DFT results

formula  space group  system  theory  remark  result  experimental value
RuCoZr2Si8  P2/m  pressurized to 2.5 GPa  PBE  -  density of electronic states g(E) within roughly 0.4 eV on either side of the Fermi level 0.353 states/eV per atom  -
In6P5As  Cm  uniaxial [001] strain of +1%  PBEsol  -  mean atomic volume 25.8 Å3/atom  -
hexagonal MgB2  -  -  PBEsol  -  Debye temperature (elastic) 1075 K  Debye temperature 750 K (AlB2 type, calorimetric, specific heat)
Ti2Al3C4  P63/mmc  -  LAK  -  density of electronic states g(E) within roughly 0.4 eV on either side of the Fermi level 0.151 states/eV per atom  -
perovskite KTaO3  -  -  MACE-MPA-0+D3(BJ) (machine-learned potential)  -  mean atomic volume 12.9 Å3/atom  volume 12.69 Å³/atom (298 K, diffraction)
α-quartz-type CO2  -  pressurized to 5 GPa  PBE  -  mean atomic volume 7.2 Å3/atom  CO2 (Pa-3) at ambient pressure: volume 14.82 Å³/atom (150 K, diffraction)
Al4Zr2C5  R-3m  -0.75% (0001) biaxial strain  TPSS  -  density of electronic states g(E) within roughly 0.4 eV on either side of the Fermi level 0.172 states/eV per atom  -
wurtzite CdS  -  pressurized to 1 GPa  Stillinger-Weber (force field)  -  mean atomic volume 24.4 Å3/atom  CdS (P63mc) at ambient pressure: volume 25.12 Å³/atom (diffraction)
WMoC2O2  Cm  +2% uniaxial strain along [010], other dimensions held  PBE+D3(BJ)  -  density of electronic states g(E) within roughly 0.2 eV on either side of the Fermi level 0.331 states/eV per atom; energy relative to the unstrained structure 5.662 meV per atom; axial stress under uniaxial loading (tensile positive) 8.568 GPa  -
CoMg  P-6m2  -  PBE  doubtful: it includes the strain energy of another functional's geometry  enthalpy of formation 0.48 eV/atom  -
BiFe2SbO6  Cm  -  SevenNet-0 (machine-learned potential)  -  mean atomic volume 14.2 Å3/atom  -
Zr2TaC3  P-3m1  -  r²SCAN+rVV10  -  calculated bandgap energy 0.00 eV  -
cubic Ti2C  -  -2% (001) biaxial strain  SevenNet-0 (machine-learned potential)  -  mean atomic volume 13.2 Å3/atom  -
rock-salt NaF  Fm-3m  pressurized to 8 GPa  r²SCAN  -  cell length a 4.415 Å; ρ_calc 3.242 g/cm^3; mean distance to the closest neighbouring atom 2.207 Å; shortest Na–X distance (X in the first shell) 2.207 Å; first-shell Na bond distance (max.) 2.207 Å; volume strain εV -10.57 %  NaF (Fm-3m) at ambient pressure: a = 4.634 Å (powder, X-ray diffraction), density 2.806 g/cm³
Cu3PS4  Pm  +1.6% (001) biaxial strain  PBEsol  doubtful  mean in-plane stress σ∥ (positive = tensile) 2.684 GPa  -
MnTe  Cmc21  uniaxially strained by +1.5% along [010], zero transverse strain  PBEsol  -  max. atomic spin moment ms 4.054 μB  unstrained MnTe (NiAs type, P63/mmc): ordered moment 5 μB (for Mn)
Pb5Bi  R32  -  SCAN  -  density of electronic states g(E) within roughly 0.2 eV on either side of the Fermi level 0.473 states/eV per atom  -
Pb3Hf2SnO9  Pm  same cell size and shape as Pb3Ti2SnO9  r²SCAN  -  calculated minimum direct band gap 3.180 eV  -
In2SbCl  Pmn21  -  HSE06@PBE  -  calculated minimum direct band gap 0.895 eV  -
SrSeS  Cc  -  PBE+D3(BJ)  -  electron effective mass m* 0.22 m₀  -
GaAlN2  P3m1  -1.6% biaxial strain in the (11-20) plane  GW (G0W0 from PBE)  -  calculated bandgap energy 4.03 eV  -
TiV3O8  P2/m  +0.5% (001) biaxial strain  r²SCAN  -  first-shell O bond distance (max.) 2.005 Å; strain perpendicular to the (001) plane -0.613 %  -
L12 PdCu3  -  -  WC  -  density of electronic states g(E) within roughly 0.2 eV on either side of the Fermi level 0.381 states/eV per atom  -
SiO2  Fd-3m  at 1.5 GPa  WC  -  mean atomic volume 17.2 Å3/atom  SiO2 (Fd-3m) at ambient pressure: volume 15.04 Å³/atom (diffraction)
hexagonal Y2O3  P-3m1  +1% (11-20) biaxial strain  PBEsol  -  cell length a 3.656 Å; c 5.841 Å; ρ_calc 5.601 g/cm^3; mean distance to the closest neighbouring atom 2.258 Å; shortest Y–X distance (X in the first shell) 2.188 Å; first-shell Y bond distance (max.) 2.585 Å  unstrained Y2O3 (cubic, Ia-3): density 5.033 g/cm³
MgAgN  Pnma  -0.8% uniaxial strain along [100]  PBE  -  density of electronic states g(E) within roughly 0.4 eV on either side of the Fermi level 0.159 states/eV per atom  -
HfTiO4  P4/nbm  -  r²SCAN  -  calculated bandgap energy 3.40 eV  HfTiO4 (orthorhombic, Pbcn): optical gap 3.42 eV (film, annealed, indirect allowed transition, XPS Hf:Ti 0.38:0.62, optical absorption)
WTaSSe3  P3m1  -  rev-vdW-DF2  -  calculated bandgap energy 0.00 eV  -
LiAlS2  P3m1  -  PET-OMat-S (machine-learned potential)  -  stiffness matrix element C44 15.17 GPa; ν_VRH 0.282; vL (polycrystal) 5.838 km s⁻¹; transverse wave speed cT in a polycrystalline solid 3.216 km s⁻¹; Debye temperature (elastic) 392.4 K  -
TiMo4Te6Se4  P3m1  -  LDA  doubtful: the average over energy may be far from the value at the Fermi level itself, and can even change the other way  density of electronic states g(E) within roughly 0.4 eV on either side of the Fermi level 0.561 states/eV per atom  -
Bi4SSeTe4  C2/m  pressurized to 2 GPa  PET-MAD-S 1.6+D3(BJ) (machine-learned potential)  -  mean atomic volume 30.3 Å3/atom  -
MgCd3Zn2S6  P3m1  -  PBEsol  -  reciprocal of the direction-averaged inverse hole effective mass 0.444 m₀; shear modulus (VRH average) 20.75 GPa; polycrystalline Young's modulus (Hill) 56.27 GPa; stiffness matrix element C11 91.62 GPa; stiffness matrix element C12 51.63 GPa  -